Simulation summary

HSE06+D3 run on PdN2F14 [I4/m] finished: theoretical energy gap = 4.8 eV
PET-OMAD-S (machine-learned potential) run on Sc5In2N7 [C2/m], C2/m order with 48% unlike pairs finished: ΔE relative to the C2/m ordered structure (38% unlike pairs) = 9.230 meV atom⁻¹
MS2 run on D019 Fe3Ge [P63/mmc], biaxial ε_∥ = -2.4%, (0001) plane finished: density of states within about 0.2 eV of the Fermi energy = 0.477 states/eV per atom, spin polarisation in the vicinity of the Fermi level = -15.42 %, max. atomic spin moment m_s = 2.206 μ_B, elastic strain energy = 19.40 meV atom⁻¹, mean in-plane normal stress in the tension-positive convention = -12.05 GPa [experimental value: unstrained Fe3Ge (hexagonal kagome, Mn3Sn type, P63/mmc): ordered moment = 2 μB (for Fe)]
r2SCAN run on InGa5Al2P2As6 [Fmm2], biaxial ε_∥ = -4.5%, (001) plane finished: theoretical energy gap = 1.2 eV